DFT results

r²SCAN gives ZrOTe (space group No. 216) an atomic volume of 21 Å3/atom.
GGA-PBEsol gives the copper tantalum sulfide CuTaS3 (space group No. 62) an atomic volume of 19 Å3/atom. Experimentally, it has a volume of 19.80 Å³/atom (diffraction).